DFT results

* 2H-MoSe2 (space group P63/mmc): r²SCAN+D4 smallest energy separation to the next band among states near the valence band maximum 0.29 eV, minimum eigenvalue of the hole effective-mass tensor 0.78 m_0, effective hole mass mh* along the direction of largest mass 1.21 m_0, energy separation between the highest and second-highest valence bands at the VBM k-point 0.96 eV, larger of the average electron and hole effective masses 0.89 m_0; vs experimental value: MoSe2 (P63/mmc): hole mass = 0.6 m_e (monolayer, 80 K, micro-ARPES)
* rhombohedral LiI3 (space group R32): r²SCAN+D4 smallest energy separation to the next band among states near the valence band maximum 0.00 eV, minimum eigenvalue of the hole effective-mass tensor 0.91 m_0, effective hole mass mh* along the direction of largest mass 2.77 m_0, energy separation between the highest and second-highest valence bands at the VBM k-point 0.11 eV, limited conduction-band density-of-states mass 2.06 m_0
* monoclinic ordered HfSe1.5S1.5 (space group Pm): r²SCAN+D4 smallest energy separation to the next band among states near the valence band maximum 0.23 eV, minimum eigenvalue of the hole effective-mass tensor 0.58 m_0, effective hole mass mh* along the direction of largest mass 28.93 m_0, energy separation between the highest and second-highest valence bands at the VBM k-point 0.33 eV, mean conduction-band effective mass parallel to the layers 0.19 m_0
* orthorhombic Hg2AsCl (space group Pmma): r²SCAN+D4 smallest energy separation to the next band among states near the valence band maximum 0.00 eV, minimum eigenvalue of the hole effective-mass tensor 0.15 m_0, effective hole mass mh* along the direction of largest mass 6.00 m_0, energy separation between the highest and second-highest valence bands at the VBM k-point 0.19 eV, larger of the average electron and hole effective masses 0.40 m_0
* demicheleite-(I) (BiSI) (space group Pnma): r²SCAN+D4 smallest energy separation to the next band among states near the valence band maximum 0.00 eV, minimum eigenvalue of the hole effective-mass tensor 0.97 m_0, effective hole mass mh* along the direction of largest mass 1.94 m_0, energy separation between the highest and second-highest valence bands at the VBM k-point 0.12 eV, maximum electron or hole effective mass over all directions 1.94 m_0
* cubic TlMnCrCl6 (space group F-43m): r²SCAN+U+rVV10 smallest energy separation to the next band among states near the valence band maximum 0.00 eV, minimum eigenvalue of the hole effective-mass tensor 1.90 m_0, effective hole mass mh* along the direction of largest mass 1.90 m_0, energy separation between the highest and second-highest valence bands at the VBM k-point 0.27 eV
* BiI2Cl (space group C2/m): r²SCAN+D4 smallest energy separation to the next band among states near the valence band maximum 0.02 eV, minimum eigenvalue of the hole effective-mass tensor 0.99 m_0, effective hole mass mh* along the direction of largest mass 2.95 m_0, energy separation between the highest and second-highest valence bands at the VBM k-point 0.23 eV, mean conduction-band effective mass parallel to the layers 0.27 m_0
* orthorhombic AgHgSBr (space group Pmma): r²SCAN+D4 smallest energy separation to the next band among states near the valence band maximum 0.00 eV, minimum eigenvalue of the hole effective-mass tensor 1.00 m_0, effective hole mass mh* along the direction of largest mass 2.56 m_0, energy separation between the highest and second-highest valence bands at the VBM k-point 0.28 eV